Computed values

Experimentally, bulk ZrN (Fm-3m) has a band gap of 0 eV (a metal, no gap). At the optB88-vdW level, a (110) slab of B1 zirconium(III) nitride (9.7-Å-thick slab) shows a theoretical band gap of 0.00 eV.

Experiment gives undoped Ba2ZrTiO6 (alloy, Pm-3m) a band gap of 3.3 eV (diffuse reflectance). At the DFT (PBEsol) level, a neutral Ba vacancy in Ba2ZrTiO6 (space group Fm-3m) (40-atom cell) (remark: doubtful: the moment doesn't fit the electron count, so bands are partly filled on this k-mesh) shows a theoretical widest gap near the Fermi level of 2.508 eV and a theoretical gap between filled and empty levels of 0.000 eV.

At the SCAN level, Ta substituting for Sn in tetragonal HfSnO4 (space group P-4m2, No. 115) (sublattice concentration 1/4) (remark: doubtful) shows a net spin moment of the cell of 0.000 μB and a largest spin moment on one atom of 0.000 μB.

At the DFT (PBEsol) level, the (100) surface of tetragonal SrTiO3 (space group I4/mcm) (5.5 Å film) shows a surface energy of 0.97 J/m².

At the rSCAN level, orthorhombic KSrVO4 (potassium strontium orthovanadate) (space group Pnma, No. 62) shows a theoretical widest gap near the Fermi level of 4.105 eV and a theoretical gap between filled and empty levels of 4.105 eV.

At the DFT (LDA) level, monoclinic CoNi3GeSi3 (space group Pm, No. 6) shows a density of states within about 0.4 eV of the Fermi level of 0.295 states/eV per atom.

At the DFT (PBE) level, a (11-20) slab of hexagonal AgCuAl2O4 (space group P-6m2, No. 187) (4.4-Å-thick slab) shows a mean distance to the nearest neighbour of 1.853 Å, a distance between the film's outermost nuclei of 3.118 Å and a shortest distance between two atoms of 1.770 Å.

According to SevenNet-l3i5 (machine-learned potential), a neutral missing Ge atom (site 1 of 2) in monoclinic SnGe2N4 (space group P2_1/m, No. 11) (28-atom supercell, referenced to the pure elements) has a formation energy of 8.93 eV.

According to DFT (PBE), Cd substituting for Na in rhombohedral NaCrSe2 (space group R-3m, No. 166) (sublattice concentration 1/7) has a net spin moment of the cell of 22 μB and a largest spin moment on one atom of 3.148 μB.

At the r²SCAN+rVV10 level, a neutral interstitial N atom in trigonal LiTi3Se6 (space group P-3m1, No. 164) (30-atom supercell, referenced to the pure elements) (remark: doubtful: it includes the strain energy of another functional's geometry) shows a formation energy of 0.82 eV.

At the PBE+D3(BJ) level, a neutral missing Se atom (site 4 of 4) in monoclinic Mo4S3Se4Te (space group Cm, No. 8) (24-atom supercell, referenced to the pure elements) shows a formation energy of 3.12 eV.

At the EAM (force field) level, the (110) surface of CoNiAl2 (space group P4/mmm) (8.0 Å film) shows a surface energy of 2.43 J/m².

At the DFT (PBEsol) level, Hg2CuTi-type Cr2CoAl (remark: doubtful: it includes the strain energy of another functional's geometry) shows a formation energy of -0.05 eV per atom.

At the DFT (PBEsol) level, a neutral missing In atom (site 2 of 2) in trigonal InGa2N3 (space group P3m1, No. 156) (36 atoms/cell) shows a mean outward shift of the defect site's first shell of neighbours of 0.048 Å and a largest shift of a host atom of 0.193 Å.

At the DFT (r2SCAN) level, a slab cut parallel to the (0001) plane of Pb (elemental lead) (roughly 15 Å in thickness, outermost Pb sites occupied by Sn) shows a density of states within about 0.2 eV of the Fermi level of 0.599 states/eV per atom.

According to DFT (r2SCAN), Al substituting for Si (site 1 of 2) in Ge3Si3N8 (space group C2) (1 in 6) has a net spin moment of the cell of 1 μB and a largest spin moment on one atom of 0.087 μB.

At the PET-MAD-S 1.6 (machine-learned potential) level, monoclinic Mg9Te8S (space group Cm, No. 8) (intermediate pair configuration) shows an interaction energy of the pair (negative for attraction) of -0.107 eV.

At the PBE+D3 level, orthorhombic ordered Mg0.5Zn0.5O (space group Cmmm, No. 65) shows a volume of 12.6 Å³ per atom.

According to DFT (PBEsol), orthorhombic In3GaP2As2 (space group Pmm2, No. 25) has a theoretical gap between filled and empty levels of 0.137 eV.

At the hybrid DFT (HSE06) level, a (11-20) slab of rhombohedral PbCdTe2 (space group R-3m, No. 166) (8.8-Å-thick slab) shows an ionization potential of 5.05 eV.

According to DFT (PBE), triclinic Ta4Nb2CN2 (space group P1, No. 1) has a density of states within about 0.4 eV of the Fermi level of 0.322 states/eV per atom.

At the DFT (PBEsol) level, the (100) surface of CdBe4Se5 (space group I-4m2) (5.6 Å film) shows a surface energy of 0.56 J/m².

At the HSEsol level, a neutral Ti antisite on the Pt site in half-Heusler TiPtGe (space group F-43m, No. 216) (48 atoms/cell) shows a theoretical widest gap near the Fermi level of 0.358 eV, a theoretical gap between filled and empty levels of 0.000 eV, a net spin moment of the cell of 4 μB and a largest spin moment on one atom of 1.107 μB.

At the DFT (LDA) level, a (100) slab of β-InGaO3 (19.1-Å-thick slab) shows an electron affinity of 5.33 eV.

According to DFT (r2SCAN), Na substituting for K in rhombohedral KO3Br (space group R3m, No. 160) (sublattice concentration 1/7) has a theoretical widest gap near the Fermi level of 4.043 eV and a theoretical gap between filled and empty levels of 4.043 eV.

According to SevenNet-0+D3(BJ) (machine-learned potential), a neutral missing O atom (next to 1 Si and 2 Sn) in orthorhombic ordered Sn0.5Si0.5O2 (space group Cmmm, No. 65) (biaxially strained by +1.5% in the (001) plane (tetragonal {001}), cell of 24 atoms, relative to the elemental phases) has a formation energy of 4.38 eV.

According to revTPSS, triclinic NbWMo2Ge4Si4 (space group P1, No. 1) (remark: doubtful: it includes the strain energy of another functional's geometry) has a formation energy of -0.43 eV per atom.

In the lab, undoped SnS1.25Se0.75 (alloy, P-3m1) shows an optical gap of 1.71 eV (300 K, piezoreflectance). At the DFT (PBEsol) level, a neutral S antisite on the Se site (site 2 of 2) in monoclinic ordered SnS1.25Se0.75 (space group Cm, No. 8) (24 atoms/cell) shows a theoretical widest gap near the Fermi level of 0.552 eV and a theoretical gap between filled and empty levels of 0.552 eV.

At the DFT (r2SCAN) level, a (010) slab of orthorhombic Cd2HgSeTe2 (space group Imm2, No. 44) (9.2-Å-thick slab) shows an electron affinity of 4.22 eV.

In experiments on Zr (P63/mmc), the work function is 4.13 eV (compact iodide-process wire after prolonged annealing, thermionic emission). At the DFT (PBEsol) level, a (0001) slab of α-zirconium (10.2-Å-thick slab) shows a work function of 4.28 eV.

According to DFT (PBE), a neutral H interstitial in beta-InCl (space group Cmcm) (24-atom cell, Cl-rich) (remark: doubtful) has a formation energy of 1.21 eV.

When bulk ZnTe (F-43m) is measured, the band gap is 2.26 eV (298 K). At the HSEsol level, a (110) slab of sphalerite zinc telluride (13.1-Å-thick slab) shows a theoretical smallest direct gap of 2.348 eV.